Computed values

BaLa2Cu2O6 in I4/mmm by r²SCAN+U → bulk modulus 133 GPa
Ba3Hf2O7 in I4/mmm by PBE0 → electronic permittivity 3.92, lowest optical vibration at Γ 64 cm⁻¹, highest vibration at Γ, with the longitudinal shift 692 cm⁻¹
Mn5Co6Ga in Cmmm by phonons alone in PBEsol, with the spins held in order, at 300 K → phonon-limited resistivity at 300 K 33.76 μΩ cm
Cd2ZnTe3 in Cc by strained cells' stresses (r²SCAN+rVV10) → longitudinal modulus, as AMSET was given it 68 GPa
Sc3AgS in Pnma by HSE06 → free path beyond which half of the heat is carried at 300 K by the Boltzmann equation in HSE06 29.9 nm, share of the heat-carrying phonons' scattering that is by four-phonon collisions at 300 K by the Boltzmann equation in HSE06 6.2 %
ordered MoSe1.5S0.5 in P3m1 by HSE06 → theoretical least direct gap 1.50 eV
SrSn2O3 in Pnma by HSE06+D3 → theoretical band gap 2.13 eV
CdInSbTe in R3m by HSEsol → theoretical band gap 0.82 eV
BeGeN2 in Pna21 by r2SCAN → volume 9.2 Å³ per atom
Heusler LiNi2Ge, (210) slab, spin-paired calculation by r2SCAN → surface energy 1.50 J/m²
KMgBi in P4/nmm by r²SCAN+rVV10 → theoretical band gap 0.98 eV [expt.: band gap 0.02 eV (single crystal, 5.2 K, scanning tunnelling spectroscopy)]
aurostibite (gold diantimonide) by Meep, on r²SCAN → wire-grid extinction ratio at 193 nm 10.7 dB, wire-grid transmittance at 193 nm 26 %
Hf4FeN2 in Cmcm by r2SCAN (remark: the magnetic order is undecided) → net moment 0.00 μB per atom
LuCuGe in P-6m2, (11-22) slab by r2SCAN → work function 3.50 eV
Ti2TaSn in Fm-3m by r2SCAN → density 9.21 g/cm³, energy above competing phases 83 meV/atom, cohesive energy 5.36 eV/atom, states at Fermi level 0.90 per eV per atom
BaZnIn in Pnma by r2SCAN → density 6.06 g/cm³, energy above competing phases 45 meV/atom, cohesive energy 2.39 eV/atom, states at Fermi level 0.78 per eV per atom